Calculated properties

rock-salt YSe, under 4 GPa by DFT (PBEsol) => lattice parameter a 5.613 Å, density 6.307 g/cm³, ⟨dNN⟩ 2.806 Å, d_min(Se–first shell) 2.806 Å, first-shell Se bond distance (max.) 2.806 Å, relative volume change -4.113 %; vs experiment: YSe (Fm-3m) at ambient pressure: a = 5.75 Å (diffraction)